SbBN2 in Cmm2 by rev-vdW-DF2 → formation energy 0.24 eV atom⁻¹
ψ-Au3In2 by LDA (remark: doubtful: it includes the strain energy of another functional's geometry) → formation energy -0.17 eV atom⁻¹
Co6PdNi in Pm, (001)-plane biaxial strain: -4.5% by PBEsol (remark: doubtful) → E(ε) − E(0) 81.73 meV per atom
orthorhombic GdScO3, (001)-plane biaxial strain: -0.5% by SevenNet-0 (machine-learned potential) → mean atomic volume 12.7 Å3/atom; vs expt.: unstrained GdScO3 (Pnma): volume = 12.47 Å³/atom (diffraction)
YAl3B2N6 in Cm by PBEsol → unit-cell parameter a 12.12 Å, unit-cell parameter b 2.820 Å, c-axis length 7.891 Å, calculated density 3.602 g/cc, average distance from each atom to its closest neighbor 1.693 Å, cell angle beta (conventional cell) 109.6 deg
RuCoNiSi6 in P3m1, at 10 GPa by r2SCAN+rVV10 → D(E) averaged from about 0.2 eV below to about 0.2 eV above E_F 0.299 states/eV per atom
C15 YAl2, (001)-plane biaxial strain: +1% by PBEsol → D(E) averaged from about 0.2 eV below to about 0.2 eV above E_F 0.599 states/eV per atom, E(ε) − E(0) 2.433 meV per atom, average in-plane normal stress (+ tensile, − compressive) 1.919 GPa
Sn2SSe in R-3m by PBE → formation energy -0.41 eV atom⁻¹
PtBi2 in P31m by MACE-MPA-0 (machine-learned potential) → formation energy -0.24 eV atom⁻¹
antiperovskite CdCNi3 by PBE → formation energy -0.01 eV atom⁻¹
CsCl-type RuZr by r2SCAN → formation energy -0.74 eV atom⁻¹; vs expt.: formation enthalpy = -150 kJ/mol (calorimetry)
Ba2TiPbO6 in P4/mmm by MACE-MPA-0+D3(BJ) (machine-learned potential) → C44 74.12 GPa, Voigt-Reuss-Hill Poisson ratio ν_VRH 0.264, polycrystalline P-wave velocity 5.807 km/s, shear sound speed (polycrystalline) 3.289 km/s, θ_D from elastic constants 447.6 K
RuIrGeSi in P21 by WC → computed band gap 0.00 eV
GeHfO4 in Cmmm by PBE (remark: doubtful) → static ε_r 22.0
CsP2BiSe6 in P21 by PET-OMat-S (machine-learned potential) → lowest optical-branch frequency at the BZ center (negative for an imaginary mode) 20.48 cm⁻¹
MgTa2O6 in P-421m by PBEsol → hole effective mass (harmonic mean over directions) 2.165 m_0, relative energy vs. P42/mnm ordering 21.92 meV per atom
wurtzite MgTe by PET-OMAD-S (machine-learned potential) → G_VRH 11.52 GPa, VRH-averaged elastic modulus E 31.25 GPa, C11 52.14 GPa, C12 30.96 GPa, C13 25.07 GPa, C33 59.83 GPa
CsRbAgAsCl6 in F-43m, on the lattice of CsRbAgSbCl6 by TPSS → hole effective mass (harmonic mean over directions) 0.503 m_0
KLiSe in P4/nmm by PBE → computed minimum direct band gap 2.576 eV
Ga3AlAs4 in P3m1, +0.75% uniaxial strain along [0001] by PBE → E(ε) − E(0) 0.523 meV per atom, axial stress under uniaxial loading (tensile positive) 0.967 GPa
RhMoAl2 in P4/mmm by PBE → D(E) averaged from about 0.2 eV below to about 0.2 eV above E_F 0.609 states/eV per atom, ⟨v_F⟩ 5.402 10⁵ m/s
AlPO4 in I-4 by PBE → computed minimum direct band gap 5.669 eV
B2 VRu in Pm-3m by PBEsol → D(E) averaged from about 0.2 eV below to about 0.2 eV above E_F 1.517 states/eV per atom, ⟨v_F⟩ 3.091 10⁵ m/s, orientationally averaged unscreened plasma frequency 6.046 eV, ⟨ρλ⟩ (orientational average) 5.056 10⁻¹⁶ Ω m²
CuGaSeTe in I212121 by PET-OMat-S (machine-learned potential) → mean atomic volume 25.4 Å3/atom